First-principles data

According to GGA-PBEsol, monoclinic ZrTaAlC in No. 8 has an average volume per atom of 15.4 Å3/atom. According to r²SCAN+D3(BJ), SrO2 in Cmcm (-1% biaxial strain in the (001) plane) has an average volume per atom of 16.8 Å3/atom. Experimentally, unstrained SrO2 (I4/mmm) has a volume of 13.76 Å³/atom (diffraction). According to r²SCAN, tetragonal TiTaZn$_4$ in No. 123 has an average volume per atom of 14.9 Å3/atom. At the HSE level, orthorhombic AuAgCu in No. 44 shows an average volume per atom of 15.9 Å3/atom. According to OFR2, RuCu3Al4 in P4/mmm has an average volume per atom of 12.9 Å3/atom. At the PET-OMAD-S (machine-learned potential) level, Pb3Sn2SeTe4 in I4mm (+1.2% uniaxial strain along [100]) shows an average volume per atom of 31.6 Å3/atom. According to r²SCAN+rVV10, tetragonal SrHfPt$_2$ in No. 123 has an average volume per atom of 21.1 Å3/atom. According to OFR2, tetragonal W$_3$IrPt$_2$ in No. 123 has an average volume per atom of 15.1 Å3/atom.